First-principles data

When Nb₂AsP(010) [Imm2] (film 5.1 angstroms in thickness) is calculated with GGA-PBEsol, the work function is 4.45 eV. We ran AM05 on the (10-10) surface of MnFeTe2 [P-3m1] (14.1 Å film) (remark: doubtful: it includes the strain energy of another functional's geometry) and found that its surface energy is 0.73 J/m². We ran DFT-LDA on Sb₂Te₃(100) [Immm] (film 4.3 angstroms in thickness) (remark: doubtful: it includes the strain energy of another functional's geometry) and found that its surface energy is 0.38 J/m². When the (100) surface of GeSiO4 [Pmn21] (5.6 Å film) is calculated with SevenNet-l3i5 (machine-learned potential), the surface energy is 0.72 J/m². When SrFCl (P4/nmm) is measured, a = 4.126, c = 6.958 Å. When matlockite-type SrFCl [P4/nmm] is calculated with GGA-PBE, the lattice constant a is 4.171 Å, the lattice constant c is 7.056 Å, the density is 3.844 g/cm³, the mean distance to the nearest neighbour is 2.722 Å and the mean distance from Sr to its 4 nearest neighbours is 2.521 Å. Experimentally, ZnTe (F-43m) has a band gap of 2.26 eV (bulk). We ran r2SCANh on sphalerite ZnTe and found that its theoretical band gap is 2.49 eV. We ran optB88-vdW on a sheet of HfSn4S10 [C2/m] (1 layer) (remark: doubtful: the k-mesh, or the interpolation on it, may be too coarse) and found that its hole mass (harmonic mean over directions) is 0.376 m_e. In experiments on HAlO2 (Pnma), the volume is 7.38 Å³/atom (diffraction). We ran GGA-PBEsol on alpha-HAlO₂ and found that its volume is 7.3 Å³ per atom. We ran r2SCAN meta-GGA on Cd2Mg3ZnO6 [P1] and found that its volume is 13.2 Å³ per atom. Measurements on ZnS (P63mc) find a volume of 19.81 Å³/atom (diffraction). We ran GGA-PBE on rock salt ZnS and found that its volume is 16.5 Å³ per atom. We ran GGA-PBEsol on C54 TiSi₂ and found that its density of states within about 0.2 eV of the Fermi level is 0.365 states/eV per atom. When a Te-on-Se substitution (TeSe) in rock salt CaSe (1 in every 16 substituted) is calculated with PET-OMat-S (machine-learned potential), the substitution energy is 0.94 eV. When a free-standing 2D crystal of TiZrSe₄ [P2/m] (3-layer stack) is calculated with PBE+D3(BJ), the cleavage energy is 0.53 J/m². In experiments on Yb (Fm-3m), the work function is 2.6 eV. When fcc Yb(001) [Fm3̄m] (film 5.4 angstroms in thickness) is calculated with LAK (remark: doubtful), the work function is 2.45 eV. We ran SevenNet-l3i5 (machine-learned potential) on Sc₂BiTiO₆ [R3] and found that its formation energy is -2.73 eV per atom. When a (100) film of TaPO5 (about 10 Å thick (on the ordered crystal's own axes), with S for the outermost O) is calculated with GGA-PBE, the ionization potential is 6.07 eV. When Mn₂WB₄(010) [Immm] (film 7.7 angstroms in thickness) is calculated with r2SCAN meta-GGA, the net magnetic moment is 0.70 μB per atom. We ran r2SCAN meta-GGA on a Sb-on-Ge substitution (SbGe) in CaSiGe [R3m] (12.5% Sb-doped) and found that its lattice constant a is 3.917 Å, its lattice constant c is 15.93 Å, its mean distance from the doped site to its 3 nearest neighbours is 2.646 Å and its change in volume per atom is 1.600 %. When a Sb-on-Ta substitution (SbTa) in TaZrTe₄ [P3̄m1] (1 in every 4 substituted) is calculated with DFT-LDA (remark: doubtful: it includes the strain energy of another functional's geometry), the substitution energy is 1.42 eV. We ran GGA-PBEsol on a neutral O monovacancy (v_O) (site 3 of 4) in MnVSr₃O₈ [R3m] (cell size N_atoms = 26) (remark: doubtful) and found that its largest spin moment on one atom is 2.819 μB. When a sheet of AuI [P42/ncm] (1 layer) is calculated with DFT-LDA, the electron affinity is 3.32 eV. We ran GGA-PBE on NiCoSi₄(112̄0) [R3̄m] (film 5.7 angstroms in thickness) and found that its surface energy is 1.57 J/m². When a neutral Sn monovacancy (VSn) in SnSi₄C₅ [R3m] (cell size N_atoms = 40) is calculated with PBE0 (remark: doubtful: the moment doesn't fit the electron count, so bands are partly filled on this k-mesh), the theoretical widest gap near the Fermi level is 0.473 eV, the theoretical gap between filled and empty levels is 0.000 eV, the net spin moment of the cell is 1.5 μB and the largest spin moment on one atom is 0.380 μB. We ran PBE+D3(BJ) on a free-standing 2D crystal of Sn₂MgO₃ [Cmme] (1-layer-thick film) and found that its electron affinity is 2.62 eV. When a Sn-on-Ga substitution (SnGa) in Ga₂S₂Te [I4₁md] (1 in every 12 substituted) is calculated with GGA-PBEsol, the lattice constant a is 7.100 Å, the lattice constant c is 10.27 Å, the mean distance from the doped site to its 4 nearest neighbours is 2.678 Å and the change in volume per atom is 1.530 %. We ran PET-OMAD-S (machine-learned potential) on GeSi5 [C2/m] and found that its shear modulus (Hill average) is 48.49 GPa, its Young's modulus (Hill average) is 122.0 GPa, its Poisson's ratio (Hill average) is 0.258, its Vickers hardness (empirical estimate) is 7.323 GPa, its longitudinal speed of sound in a polycrystal is 7.177 km/s and its transverse speed of sound in a polycrystal is 4.098 km/s. We ran GGA-PBEsol on a free-standing 2D crystal of SiSeS (remark: doubtful: it includes the strain energy of another functional's geometry) and found that its energy of mixing from SiS2 and SiSe2 as such sheets is 3.796 meV/atom. Experimentally, bulk Cu2O (Pn-3m) has a band gap of 2.0 eV (bulk). When a (111) slab of cuprite (Cu₂O) (film 4.9 angstroms in thickness) is calculated with HSEsol, the theoretical smallest direct gap is 2.078 eV. When SnBaGe₂ [Cmcm] is calculated with DFT-LDA, the density is 6.412 g/cm³, the mean distance to the nearest neighbour is 2.825 Å, the lattice constant a is 6.915 Å, the lattice constant b is 11.56 Å, the lattice constant c is 5.199 Å and the mean distance from Sn to its 10 nearest neighbours is 3.158 Å. When Nb₃As₃IBr₂ [Cm] is calculated with DFT-LDA (remark: doubtful: it includes the strain energy of another functional's geometry), the formation energy is -0.47 eV per atom. We ran r2SCAN+D3(BJ) on a free-standing 2D crystal of HgSnSe₂ [Cm] (1-layer-thick film) and found that its ionization potential is 5.82 eV. We ran GGA-PBEsol on HgZn2Te3 [P3m1] (remark: doubtful: the gap is so narrow that the bands may be inverted) and found that its mean electron effective mass is 0.03 electron masses.